DFT results

Sr₆SnSiNF (F4̄3m) was studied in PET-MAD-S 1.6 (machine-learned potential), where its ΔH_f equals -1.23 eV per atom.

Ca₃CoNb₂O₉ (P3̄m1) was studied in PBEsol, where its ΔH_f equals -2.61 eV per atom.

Within r2SCAN, Cr₂TiW₂N₅ (P6̄m2) (P6̄m2 ordering, 10% unlike pairs) (remark: doubtful: it includes the strain energy of another functional's geometry) is found to have a ΔH_f of -0.67 eV per atom.

Mn₂CoPt₂Fe₃ (Amm2) was studied in PET-OMat-S (machine-learned potential), where its ΔH_f equals -0.11 eV per atom.

Within PBEsol, CaP₂GeO₆ (R3̄) (remark: doubtful: the cell's symmetry or starting geometry may have kept it from a lower structure) is found to have a ΔH_f of -1.87 eV per atom.

Cd₂Pb (Fm3̄m) was studied in r2SCAN+D3(BJ) (remark: doubtful: it includes the strain energy of another functional's geometry), where its ΔH_f equals 0.15 eV per atom.

Within PBEsol, LaRuIrAsP (C222₁) is found to have a ΔH_f of -0.91 eV per atom.

Within r2SCAN+rVV10, VSn₂Se₆ (P3̄1m) (remark: not the ground state; doubtful) is found to have a ΔH_f of -0.49 eV per atom.

Within PBEsol, Ca₂MgAu₂ (Immm) is found to have a ΔH_f of -0.66 eV per atom.

NbRu₅RhAl₅ (I4̄m2) was studied in r2SCAN+rVV10, where its ΔH_f equals -0.81 eV per atom.

Within r2SCAN, Ru₄CuGa₅ (P4/mmm) is found to have a ΔH_f of -0.29 eV per atom.

ordered PdNiSi₀.₇₅Ge₀.₂₅ (I4mm) was studied in optB88-vdW (remark: doubtful: it includes the strain energy of another functional's geometry), where its ΔH_f equals -0.53 eV per atom.

Within PBEsol, TiNb₆Ga (Amm2) is found to have a ΔH_f of -0.10 eV per atom.

Ti₃V₃Ge₅ (C2/m) was studied in PBE, where its ΔH_f equals -0.55 eV per atom.

Within HSE06, La₂NiZnO₆ (C2/m) (remark: doubtful: it includes the strain energy of another functional's geometry) is found to have a ΔH_f of -2.35 eV per atom.

Within PBEsol, HfIrCuIn (F4̄3m) is found to have a ΔH_f of -0.44 eV per atom.

Ni₂AgAl₄ (R3m) was studied in PBEsol, where its ΔH_f equals -0.18 eV per atom.

PtPd₂Al (Fmmm) was studied in PBEsol, where its ΔH_f equals -0.66 eV per atom.

KAg₂PS₄ (I4̄2m) was studied in r2SCAN+D3(BJ), where its ΔH_f equals -0.65 eV per atom.

Within r2SCAN-L, ZrCo₃Al₂ (P4/mmm) (remark: doubtful: it includes the strain energy of another functional's geometry) is found to have a ΔH_f of -0.42 eV per atom.

Within PBEsol, SrMg₂NiF₈ (P2/m) is found to have a ΔH_f of -3.08 eV per atom.

C₇H₅BrO₂ (P2₁) was studied in r2SCAN+rVV10, where its ΔH_f equals -0.25 eV per atom.

Within PET-OMat-S (machine-learned potential), LiScZrCoCu2Al3 (Pm) is found to have a ΔH_f of -0.35 eV per atom.

Within r2SCAN, KSb (P21/c) is found to have a ΔH_f of -0.58 eV per atom. In the lab, KSb (P21/c) shows a formation enthalpy of -82.42 kJ/mol (298.15 K, National Bureau of Standards selected value).